Computed values

Task: estimate the LDA, for one domain at 0 K result for tetragonal MgBeI4 (space group I-4, #82).
Answer: absolute value of the piezoelectric charge constant d33 along the c axis 0.0 pC/N

Q: What does r²SCAN give for tetragonal MgAgAlSb2 (space group P-4m2, #115)?
A: The net magnetic moment μ is 0.0 Bohr magnetons per atom.

Task: estimate the r2SCAN, averaged at 300 K result for Si3P2 (space group Imma).
Answer: direction-averaged hole mass 0.35 mₑ

Q: What does r²SCAN give for triclinic GaBr2O4(ClO2) (space group P1, #1)?
A: The V/N is 18 Å³ per atom.

Q: What does r2SCAN+rVV10 give for orthorhombic rubidium tetrafluoroborate (space group Cmcm, #63)?
A: The E_f is -3.2 eV atom⁻¹.
Experiment gives RbBF4 (Pnma) a formation enthalpy of -1880 kJ/mol (298.15 K, National Bureau of Standards critical evaluation of thermochemical measurements).

Q: What does an optimally tuned hybrid (PBE-based, with a spin-orbit correction) give for pyrite-type cadmium peroxide?
A: The calculated Eg^dir − Eg (optimally tuned hybrid) is 0.03 eV.

Task: estimate the GGA-PBEsol result for orthorhombic Y2CuSi3 (space group Imm2, #44).
Answer: resistivity ρ at 300 K 23 micro-ohm cm

Task: estimate the HSE result for Sb3AsO6 (space group R-3m).
Answer: calculated direct gap Eg^dir 4.25 eV

Task: estimate the r²SCAN result for MgZnAs4 (space group F222).
Answer: E_f -0.3 eV atom⁻¹

Task: estimate the r2SCAN+rVV10 result for tetragonal CsCuF4 (space group I4/mcm, #140).
Answer: mass per unit volume 4.06 g/cc, signed distance to the hull of all other phases (positive above) 85 meV atom⁻¹ and cohesive energy Ec 3.57 eV atom⁻¹

Task: estimate the r²SCAN result for tetragonal LiNbAl2 (space group I4/mmm, #139).
Answer: net magnetic moment μ 0.4 Bohr magnetons per atom

Q: What does r²SCAN give for orthorhombic Ni3ZnN (space group Cmcm, #63)?
A: The V/N is 10 Å³ per atom.

Task: estimate the r2SCAN with spin-orbit coupling result for tetragonal BaSrBi (space group I4/mmm, #139).
Answer: r2SCAN+SOC band gap 0.00 eV and non-trivial energy gap calculated with r2SCAN 0.00 eV

Q: What does r2SCAN+rVV10 give for CsCaHCl2 (space group P4/mmm)?
A: The E_f is -2.0 eV atom⁻¹.

Q: What does r2SCAN+D4 give for monoclinic Hg2SCN (space group C2/m, #12)?
A: The calculated VBM–CBM gap is 0.9 eV.

Q: What does r²SCAN give for orthorhombic sodium aluminum hydride (space group Cmc2_1, #36)?
A: The net magnetic moment μ is 0.0 Bohr magnetons per atom.